La2O3 (P-3m1): theory against experiment

Lattice constant a. Calculations give 3.885 Å with DFT-LDA. Measurements give 3.938 Å.

Electronic dielectric constant. Calculations give 4.899 with DFT-LDA. In the lab it is 4 (refractive index squared).

Density. Calculations give 6.957 g/cm³ with DFT-LDA. In the lab it is 6.51 g/cm³ (approximate), 6.48 g/cm³ (hexagonal, X-ray cell dimensions), 6.57 g/cm³ (hexagonal, theoretical density) and 6500 kg/m³, or 6.5 g/cm³.

Highest zone-center phonon (calculated without LO-TO splitting). Calculations give 428.3 cm⁻¹ with PET-OMat-S (machine-learned potential), 444.3 cm⁻¹ with PET-MAD-S 1.6 (machine-learned potential), 448.2 cm⁻¹ with DFT-LDA, 444.7 cm⁻¹ with r²SCAN+D4 and 426.3 cm⁻¹ with GGA-PBE. Measurements give 408 cm⁻¹ (single crystal, Raman spectroscopy).

Static dielectric constant. Calculations give 23.97 with DFT-LDA. In the lab it is 30 (approximate value).

Band gap. Calculations give 5.34 eV with GW (G₀W₀@PBE), 5.69 eV with HSE06@PBE, 3.87 eV with PBE+D3(BJ), 4.23 eV with r²SCAN+D4, 5.38 eV with HSE, 3.85 eV with GGA-PBE, 4.24 eV with r²SCAN, 3.77 eV with GGA-PBEsol and 3.73 eV with DFT-LDA. Measurements give 5.5 eV (optical edge), 5.4 eV, 6.0 eV (approximate) and 5.7 eV.

Lattice constant c. Calculations give 5.95 Å with DFT-LDA. In the lab it is 6.12 Å (powder X-ray diffraction) and 6.13 Å (hexagonal).